Calculated properties

monoclinic O$_{3}$Pb$_{2}$ (space group No. 14) | vdW-DF-cx | calculated bandgap: 1.10 eV
orthorhombic I$_{2}$O$_{6}$Pd (space group No. 61), structure from r2SCAN with the rVV10 vdW correction | G0W0 from HSE06 | calculated bandgap: 3.60 eV
monoclinic BiCsGeS$_{4}$ (space group No. 14) | r²SCAN | calculated bandgap: 2.27 eV [experiment: BiCsGeS4 (monoclinic): band gap 2.28 eV]
orthorhombic Ba$_{3}$Se$_{7}$Th (space group No. 44) | PBE0 | calculated bandgap: 2.56 eV
kesterite-type Cu$_{2}$S$_{4}$SnZn, single point on the r2SCAN geometry | r2SCAN0 | calculated bandgap: 2.18 eV
triclinic Al$_{4}$B$_{14}$Ba$_{6}$O$_{33}$ (space group No. 2) | rev-vdW-DF2 | calculated bandgap: 4.49 eV
triclinic Cu$_{6}$La$_{4}$MnS$_{10}$ (space group No. 2), single point on the r2SCAN geometry | HISS | calculated bandgap: 2.88 eV
pyrite-type P$_{2}$Si (space group No. 205), single point on the r2SCAN geometry | TASK | calculated bandgap: 0.00 eV [experiment: P2Si (phase not stated): band gap 2.0 eV]
orthorhombic I$_{2}$Mo (space group No. 64) | r2SCAN-L | calculated bandgap: 1.77 eV
orthorhombic ClO$_{3}$PbV (space group No. 62), structure from r2SCAN with the rVV10 vdW correction | r2SCANh | calculated bandgap: 3.01 eV [experiment: band gap 2.25 eV (powder, diffuse reflectance)]
Hg3AsS4Br (space group P63mc) | r2SCANh | calculated bandgap: 2.39 eV [experiment: band gap 2.43 eV (optical absorption)]
Mg3(BO3)2 (space group Pnnm) | B3LYP | calculated bandgap: 7.52 eV
K2Hg3Sn2S8 (space group Aea2), on the r2SCAN+rVV10 structure | DD-r2SCANH with spin-orbit coupling | calculated bandgap: 2.69 eV [experiment: band gap 2.39 eV (α, orthorhombic)]
tetragonal Br$_{6}$TeTl$_{2}$ (space group No. 128), structure from r2SCAN with the rVV10 vdW correction | HSE06 with spin-orbit coupling | calculated bandgap: 2.44 eV [experiment: optical gap 2.06 eV (optical)]
rhombohedral P$_{2}$S$_{6}$Sn (space group No. 146) | HSEsol | calculated bandgap: 2.23 eV [experiment: band gap 2.3 eV (layered rhombohedral R3, single crystal, UV-Vis-NIR transmission)]
orthorhombic CrSb$_{2}$ (space group No. 58), single point on the r2SCAN geometry | HSE | calculated bandgap: 0.00 eV [experiment: band gap 0.16 eV (300 to 550 K, thermal gap, resistivity versus temperature)]
orthorhombic Cs$_{2}$Se$_{8}$Sn$_{3}$Zn (space group No. 19), structure from r2SCAN with the rVV10 vdW correction | HSE | calculated bandgap: 2.01 eV [experiment: band gap 2.12 eV (orthorhombic)]
monoclinic Ag$_{7}$P$_{3}$PbS$_{12}$ (space group No. 14), single point on the r2SCAN geometry | mBJ | calculated bandgap: 2.49 eV [experiment: Ag7P3PbS12 (monoclinic): band gap 2.09 eV]
tetragonal CuLaOS (space group No. 129) | PBE0 | calculated bandgap: 3.70 eV [experiment: optical gap 3.1 eV (reflectivity)]
orthorhombic LaO$_{3}$Rh (space group No. 62) | HSE | calculated bandgap: 2.15 eV [experiment: band gap 1.35 eV]
rock-salt LaSb (space group No. 225) | RPBE | calculated bandgap: 0.00 eV [experiment: band gap 0 eV (NaCl type, a metal, no gap)]
orthorhombic Br$_{3}$CsPb (space group No. 62), structure from r2SCAN with the rVV10 vdW correction | r2SCANh | calculated bandgap: 2.83 eV
hexagonal B$_{12}$Ga$_{3}$IK$_{3}$S$_{12}$Sm (space group No. 182), single point on the r2SCAN geometry | LAK (remark: 4f levels left out) | calculated bandgap: 2.96 eV [experiment: optical gap 2.35 eV (diffuse reflectance)]
orthorhombic LaFeO3 (space group Pnma) | RPBE | calculated bandgap: 0.85 eV